DFT results

When hexagonal scandium aluminum phosphide (Sc2AlP3) (P-6m2, hexagonal) (at 5 GPa) is calculated with GGA-PBEsol, the lattice constant a is 3.589 Å, the lattice constant c is 9.154 Å, the density is 3.412 g/cm³, the mean distance to the nearest neighbour is 2.560 Å, the shortest distance from Sc to its first shell of neighbours is 2.585 Å and the longest distance from Sc to its first shell of neighbours is 2.609 Å.
When trigonal ScTaSe2Te2 (P3m1, trigonal) is calculated with PBE+D3(BJ), the density is 7.092 g/cm³, the mean distance to the nearest neighbour is 2.703 Å, the lattice constant a is 3.565 Å, the lattice constant c is 13.59 Å and the mean distance from the Se site to its 3 nearest neighbours is 2.588 Å.
We ran PET-OMAD-S (machine-learned potential) on WMoO6 (P4mm) and found that its energy relative to the P4/nmm order with 100% unlike pairs is -2.269 meV/atom.
We ran LDA+U on orthorhombic lead titanium tin oxide (Pb2TiSnO6) (Amm2, orthorhombic) and found that its hole mass (harmonic mean over directions) is 0.552 m_e.
When InGa2Al2P5 (Cm) (on the lattice of InGa2Al2As5) is calculated with DFT-LDA, the hole mass (harmonic mean over directions) is 0.203 m_e.
When orthorhombic Pd8Ge3Si (Pmm2, orthorhombic) (at 8 GPa) is calculated with GGA-PBEsol, the volume is 13.9 Å³ per atom.
When tetragonal cesium mercury fluoride (Cs2HgF4) (I4/mmm, tetragonal) ((001) in-plane biaxial strain of -1.5%) is calculated with DFT-LDA, the lattice constant a is 4.469 Å, the lattice constant c is 14.21 Å, the density is 6.345 g/cm³, the mean distance to the nearest neighbour is 2.401 Å, the shortest distance from Cs to its first shell of neighbours is 2.807 Å and the longest distance from Cs to its first shell of neighbours is 3.166 Å. In the lab, unstrained Cs2HgF4 (I4/mmm) shows a = 4.625 Å (single crystal, single-crystal diffraction).
When tetragonal Si2GeSn (P-4m2, tetragonal) ((001) in-plane biaxial strain of +1.5%) is calculated with GGA-PBE, the volume is 25.4 Å³ per atom.
We ran PET-OMat-S (machine-learned potential) on SrZn2Si2 (P-3m1) and found that its energy of formation is -0.09 eV per atom.
We ran LAK on monoclinic zirconium titanium nitride (ZrTiN2) (C2/m, monoclinic) (ordered R-3m structure) and found that its density of states within about 0.4 eV of the Fermi level is 0.383 states/eV per atom.
When cubic PdIn intermetallic (Pm-3m, cubic) is calculated with GGA-PBE, the energy of formation is -0.49 eV per atom. In experiments on it, the formation enthalpy is -122.8 kJ/mol (powder, 320 K, liquid-tin solution calorimetry).
When shandite-type Rh3Pb2Se2 (at 4 GPa) is calculated with GGA-PBEsol, the change in volume is -3.639 %.
We ran HSE on monoclinic strontium silver lead oxide (SrAg4PbO4) (C2, monoclinic) ((010) in-plane biaxial strain of -1.5%) and found that its calculated band gap is 2.84 eV.
When rhombohedral scandium indium boride (ScIn3B3) (R3m, rhombohedral) ((0001)-plane biaxial strain: +4.5%, cell clamped out of plane) is calculated with PET-OMat-S (machine-learned potential), the energy relative to the unstrained cell is 36.49 meV/atom and the mean in-plane stress, positive in tension is 5.005 GPa.
We ran PET-OMat-S (machine-learned potential) on monoclinic cadmium tin oxide (CdSnO2) (Pm, monoclinic) and found that its volume is 17.6 Å³ per atom.
When Al3GaS6 (R3) (+0.75% uniaxial strain along [0001]) is calculated with GGA-PBEsol, the calculated smallest direct gap is 2.074 eV.